First-principles data

Calculations on the C40 tantalum disilicide (0001) surface (t_film = 8.8 Å) with PBE yield a mean density of states in a window of roughly ±0.2 eV centred on EF of 0.774 states/eV per atom.

With PBE+D3(BJ), we obtain for the (0001) surface of hcp Zn (P63/mmc) (7.4 Å film) a mean density of states in a window of roughly ±0.2 eV centred on EF of 0.228 states/eV per atom.

With BLYP, we obtain for the NbWCN (11-20) surface (No. 156) (t_film = 7.4 Å) a mean density of states in a window of roughly ±0.2 eV centred on EF of 0.572 states/eV per atom.

Calculations on a free-standing 2D crystal of In2SbBi (No. 99) (N = 2 layers) with r2SCAN+D3(BJ) (remark: doubtful) yield a mean density of states in a window of roughly ±0.2 eV centred on EF of 0.240 states/eV per atom.

Calculations on the fluorite-type lanthanum dihydride (110) surface (No. 225) (t_film = 5.9 Å) with PBEsol yield a mean density of states in a window of roughly ±0.2 eV centred on EF of 0.391 states/eV per atom.

Calculations on B2 LuAu with LDA (VWN) yield a mean density of states in a window of roughly ±0.2 eV centred on EF of 0.489 states/eV per atom and a ⟨vF⟩ of 7.069 10⁵ m/s.

With r2SCAN, we obtain for the (11-20) face of dibarium nitride (Ba2N) (No. 166) (t_film = 5.9 Å) a mean density of states in a window of roughly ±0.2 eV centred on EF of 0.596 states/eV per atom.

With PBEsol, we obtain for the ZrTi2N3 (001) surface (No. 71) (t_film = 4.6 Å) a mean density of states in a window of roughly ±0.2 eV centred on EF of 0.541 states/eV per atom.

With rev-vdW-DF2, we obtain for the TiGaSb (100) surface (No. 43) (t_film = 5.3 Å) a mean density of states in a window of roughly ±0.2 eV centred on EF of 0.814 states/eV per atom.

With PBEsol, we obtain for the ordered W0.5Mo0.5Si2 (100) surface (No. 12) (t_film = 15.6 Å) a mean density of states in a window of roughly ±0.2 eV centred on EF of 0.309 states/eV per atom.

With r2SCAN, we obtain for a free-standing 2D crystal of HfSnSe2Te2 (No. 10) (N = 2 layers) (remark: doubtful: the k-mesh, or the interpolation on it, may be too coarse) a mean density of states in a window of roughly ±0.2 eV centred on EF of 0.274 states/eV per atom.

Calculations on divanadium nitride (V2N) (No. 141) with PBEsol yield a mean density of states in a window of roughly ±0.2 eV centred on EF of 0.882 states/eV per atom.

With PBEsol, we obtain for the (001) surface of HfTa2Si6 (C222) (19.9 Å film) a mean density of states in a window of roughly ±0.2 eV centred on EF of 0.422 states/eV per atom.

Calculations on the CoNiAs2 (11-20) surface (No. 164) (t_film = 5.4 Å) with PBE yield a mean density of states in a window of roughly ±0.2 eV centred on EF of 0.792 states/eV per atom.

With LDA, we obtain for the L10 MnGa (110) surface (No. 123) (t_film = 11.3 Å) a mean density of states in a window of roughly ±0.2 eV centred on EF of 0.641 states/eV per atom, a spin polarization around the Fermi energy of -1.10 % and a maximum atom-resolved spin moment of 2.510 μ_B.

Calculations on Ag2Cd (No. 71) with PBE yield a mean density of states in a window of roughly ±0.2 eV centred on EF of 0.300 states/eV per atom.

With PW91, we obtain for the (10-10) face of tantalum mononitride (TaN) (No. 189) (t_film = 15.1 Å) a mean density of states in a window of roughly ±0.2 eV centred on EF of 0.356 states/eV per atom.

Calculations on TaMoSe4 (Cm) with rVV10 yield a mean density of states in a window of roughly ±0.2 eV centred on EF of 0.601 states/eV per atom.

With rev-vdW-DF2, we obtain for the CSi2 (10-10) surface (No. 164) (t_film = 5.5 Å) a mean density of states in a window of roughly ±0.2 eV centred on EF of 0.337 states/eV per atom.

Calculations on the Na2LiTe3 (100) surface (No. 63) (t_film = 14.1 Å) with PBE yield a mean density of states in a window of roughly ±0.2 eV centred on EF of 0.360 states/eV per atom.

Calculations on the SrZrAl2Ge2 (010) surface (No. 44) (t_film = 4.2 Å) with PBE yield a mean density of states in a window of roughly ±0.2 eV centred on EF of 0.669 states/eV per atom.

Calculations on the AuGa (001) surface (No. 62) (t_film = 9.4 Å) with r2SCAN (remark: doubtful) yield a mean density of states in a window of roughly ±0.2 eV centred on EF of 0.373 states/eV per atom.

With RPBE, we obtain for the Ni2GaBi (010) surface (No. 26) (t_film = 12.0 Å) a mean density of states in a window of roughly ±0.2 eV centred on EF of 0.433 states/eV per atom.

Calculations on the rock-salt lutetium monobismuthide (001) surface (t_film = 9.2 Å) with LDA yield a mean density of states in a window of roughly ±0.2 eV centred on EF of 0.154 states/eV per atom.

Calculations on elemental silver (Ag) (No. 166) with PBEsol yield a mean density of states in a window of roughly ±0.2 eV centred on EF of 0.274 states/eV per atom and a ⟨vF⟩ of 13.18 10⁵ m/s.

With vdW-DF-cx, we obtain for the (11-20) surface of Ti2SeS (P-6m2) (8.2 Å film) a mean density of states in a window of roughly ±0.2 eV centred on EF of 0.845 states/eV per atom.

Calculations on the TaWMo2 (010) surface (No. 35) (t_film = 4.6 Å) with PBE yield a mean density of states in a window of roughly ±0.2 eV centred on EF of 1.030 states/eV per atom.

Calculations on rock-salt lutetium monosulfide (No. 225) with r2SCAN+D3(BJ)+SOC yield a mean density of states in a window of roughly ±0.2 eV centred on EF of 0.381 states/eV per atom and a ⟨vF⟩ of 9.864 10⁵ m/s.

With PBEsol, we obtain for SnSi2CGe2 (No. 44) a mean density of states in a window of roughly ±0.2 eV centred on EF of 0.242 states/eV per atom.

Calculations on a (001)-oriented slab of Co2CuAl (~8 Å thick, indexed on the ordered crystal's axes, outermost Al replaced by In) with PBEsol yield a mean density of states in a window of roughly ±0.2 eV centred on EF of 0.982 states/eV per atom, a spin polarization around the Fermi energy of -55.16 % and a maximum atom-resolved spin moment of 1.477 μ_B.

With PBEsol, we obtain for NiFe (No. 123) a mean density of states in a window of roughly ±0.2 eV centred on EF of 1.190 states/eV per atom, a spin polarization around the Fermi energy of -58.70 % and a maximum atom-resolved spin moment of 2.523 μ_B. In the lab, NiFe (alloy, Fm-3m) shows an ordered moment of 2.6 μB (for Fe, neutron diffuse scattering).

With PBEsol, we obtain for the Fe2Ni (110) surface (No. 139) (t_film = 3.5 Å) a mean density of states in a window of roughly ±0.2 eV centred on EF of 1.081 states/eV per atom, a spin polarization around the Fermi energy of -64.50 % and a maximum atom-resolved spin moment of 2.795 μ_B.